DFT results

rutile molybdenum dioxide by r2SCAN meta-GGA (remark: without LO-TO splitting) -> top zone-centre optical mode 604 cm-1 [observed: MoO2 (monoclinic, P21/c): highest zone-centre phonon = 740 cm⁻¹ (film, Raman spectroscopy)]
cubic Cr$_3$NbC$_4$ in Pm-3m, no. 221 by HISS -> Voigt-Reuss-Hill Poisson ratio ν$_{VRH}$ 0.227, polycrystalline longitudinal sound velocity 8.969 km s⁻¹, shear sound speed (polycrystalline) 5.330 km s⁻¹, θ$_D$ from the mean sound velocity 822.9 K
orthorhombic La$_3$As$_2$S in Immm, no. 71 by HISS -> average volume per atom 28.1 Å³/atom
tetragonal GaMnSi in I4/mmm, no. 139, +2% equibiaxial strain in (001), other strain components zero by SevenNet-0 (machine-learned potential) (remark: without LO-TO splitting) -> top zone-centre optical mode 314 cm-1
tetragonal Mo$_3$TaNb$_4$ in P4/mmm, no. 123 by DFT (PBEsol) -> resistivity ρ at 300 K 7.4 μΩ-cm
orthorhombic TaSc$_2$Mg in Cmmm, no. 65 by HSE06 hybrid DFT (remark: without LO-TO splitting) -> top zone-centre optical mode 204 cm-1
monoclinic YLaK$_2$Te$_4$ in P2/m, no. 10 by DFT (PBEsol) -> calculated bandgap 1.31 eV
tetragonal Mo$_3$Ta$_4$ in I4/mmm, no. 139 by MACE-MPA-0 (machine-learned potential) (remark: without LO-TO splitting) -> top zone-centre optical mode 224 cm-1
CeScSi in I4/mmm, -3% biaxial strain in the (001) plane by r2SCAN+SOC -> magnetic moment 0.59 μ_B/atom
tetragonal MgCaSr$_2$O$_4$ in I-4m2, no. 119 by RPA@r2SCAN (remark: doubtful: the cell and its end members may not have kept one structure) -> energy relative to the composition-weighted average of SrCaO$_2$ and SrMgO$_2$ in their I41/amd forms 27.21 meV atom⁻¹
tetragonal Cs$_4$TeSe in P4/mmm, no. 123 by PET-OMAD-S (machine-learned potential) (remark: without LO-TO splitting) -> top zone-centre optical mode 89 cm-1
orthorhombic CrHf$_2$N in Immm, no. 71 by DFT-LDA -> average volume per atom 14.4 Å³/atom
trigonal Cd$_2$Mg$_2$SSe$_3$ in P3m1, no. 156, under biaxial strain of +1% in the (11-20) plane by r2SCAN+D4 -> ε$_∞$ (isotropic average) 5.004, static refractive index n(0) averaged over directions 2.237
orthorhombic VCs$_3$O$_2$S$_2$ in Imm2, no. 44 by DFT (PBEsol) -> reciprocal of the direction-averaged inverse hole effective mass 3.957 m0
Os2Se5 in C2/m by rSCAN -> calculated bandgap 0.00 eV
Li2AgAuSnS4 in I222 by r2SCAN meta-GGA (remark: without LO-TO splitting) -> top zone-centre optical mode 345 cm-1